Calculated properties

At the HSE06@PBE level, the (010) Ga3AlP2As2 surface (Cm) (4.0 Å film) shows a calculated Eg^dir of 2.656 eV.
At the LDA level, ScGaZnO4 (R3m) shows a calculated Eg^dir of 2.518 eV.
According to PBE+D3(BJ), Ga3Al2PAs4 (R3m) has a calculated Eg^dir of 0.833 eV.
According to GGA-PBEsol, the (001) wolframite-type scandium orthoniobate surface (10.1 Å film) has a calculated Eg^dir of 3.076 eV. Experimentally, ScNbO4 (P2/c) has an optical gap of 4.8 eV (from a fit with excitons, not a Tauc plot, at room temperature, by diffuse reflectance, on a powder).
At the r²SCAN level, orthorhombic zinc monoantimonide shows a calculated Eg^dir of 0.674 eV.
At the r²SCAN level, the (001) rutile hafnium(IV) oxide surface (P4_2/mnm) (4.8 Å film) shows a calculated Eg^dir of 3.080 eV. In experiments on bulk HfO2 (phase not stated), the smallest direct gap is 5.9 eV.
At the HSE06@PBE level, Bi2SbAsSeTe5 (Pm) shows a calculated Eg^dir of 0.305 eV.
According to HSE06+D3(BJ), the (001) NaCl-type lithium fluoride surface (5.9 Å film) has a calculated Eg^dir of 8.521 eV. When bulk LiF (rock-salt, Fm-3m) is measured, the band gap is 14.0 eV (approximate).
According to HSE06@PBE, the (11-20) facet of AgBiS2 (silver bismuth sulphide) (R-3m) (8.0 Å film) has a calculated Eg^dir of 1.510 eV.
According to TPSS, CdHg2S3 (P3m1) (remark: doubtful: the gap is so narrow that the bands may be crossed or inverted) has a calculated Eg^dir of 0.100 eV.
At the GGA-PBE level, the (11-20) InGaAs2 surface (P3m1) (6.2 Å film) shows a calculated Eg^dir of 1.279 eV. Measurements on bulk Ga0.5In0.5As (alloy, F-43m) find a band gap of 0.75 eV.
At the LDA level, the (10-10) surface of Ge3Si (P63mc) (13.9 Å film, hydrogen-capped) shows a calculated Eg^dir of 0.526 eV.